Computed values

- trigonal Sc2O (P-3m1): GGA-PBEsol volume 15.2 Å³/atom
- trigonal Co2Si3 (P-3m1): OFR2 volume 11.6 Å³/atom
- monoclinic Sc2AgP2O (C2/m): MACE-MPA-0 (machine-learned potential) volume 16.3 Å³/atom
- triclinic SrAuF5 (P-1): GGA-PBEsol volume 17.4 Å³/atom
- AgCuCdSnSeS3 (P1), -3% biaxial strain in the (010) plane: PET-MAD-S 1.6 (machine-learned potential) volume 23.0 Å³/atom
- monoclinic SrPdAuSiGe (C2): HSE volume 19.8 Å³/atom
- tetragonal WNb (P42/mmc): PET-OMat-S (machine-learned potential) volume 17.5 Å³/atom
- orthorhombic Cd3HgS2Se2 (Pmm2): r2SCAN+D4 volume 26.9 Å³/atom
- HfTiWSn (P4mm): GGA-PBEsol volume 18.1 Å³/atom
- YAlHfN2 (C2/m): HSE06+D3(BJ) volume 13.4 Å³/atom
- tetragonal Lu10CuAu (I4/mmm), +2.4% uniaxial strain along [001]: SOGGA volume 25.4 Å³/atom
- tetragonal LiCuGa2S4 (I-42m): r²SCAN volume 19.0 Å³/atom
- hexagonal AlNi2Cu3 (P6/mmm): r²SCAN volume 12.5 Å³/atom
- orthorhombic W4SiGe7 (Imm2): r2SCAN+SOC volume 14.9 Å³/atom
- NbRu2Mn (Fm-3m): GGA-PBEsol volume 14.3 Å³/atom
- orthorhombic Ga4AlP4As (Imm2), -0.8% biaxial strain in the (010) plane: BEEF-vdW volume 21.3 Å³/atom
- NbIr2 (I41/amd): GGA-PBEsol volume 15.7 Å³/atom
- tetragonal Sr2MgZnN (P4/mmm): DFT-LDA volume 22.4 Å³/atom
- CuAg4In3 (P-6m2): r2SCAN+SOC volume 19.6 Å³/atom
- trigonal BaMg5P4 (P-3m1), +0.75% uniaxial strain along [1-100]: r²SCAN volume 22.3 Å³/atom
- normal spinel Mg2SnO4 (Fd-3m): PET-OMAD-S (machine-learned potential) volume 11.3 Å³/atom
- CaPbSn2Te4 (P2/m): GGA-PBEsol volume 32.0 Å³/atom
- ZnCd3Te3S (Cm): GGA-PBEsol volume 29.9 Å³/atom
- orthorhombic Ga3AsP2 (Cmc21): r²SCAN volume 21.0 Å³/atom
- Cd5Se3Te2 (Immm): WC volume 24.4 Å³/atom
- hexagonal LuAlSn (P-6m2): PET-OMat-S (machine-learned potential) volume 22.5 Å³/atom
- MgCd5S6 (Cm), -3.6% biaxial strain in the (010) plane: PET-MAD-S 1.6+D3(BJ) (machine-learned potential) volume 23.7 Å³/atom
- tetragonal BaPt2Li4 (I4/mmm): vdW-DF-cx volume 17.3 Å³/atom
- ε-Fe, +1.5% biaxial strain in the (11-20) plane: DFT-LDA volume 9.7 Å³/atom; vs expt.: unstrained Fe (Im-3m): volume 11.64 Å³/atom (10 K, diffraction)
- tetragonal CuBTe2 (I-42d): PET-OMAD-S (machine-learned potential) volume 21.3 Å³/atom
- monoclinic Cu2HgPbSSe3 (Cm): GGA-PBEsol volume 24.1 Å³/atom
- fcc Pd: GFN1-xTB (tight binding) volume 15.8 Å³/atom; vs expt.: volume 14.71 Å³/atom (diffraction)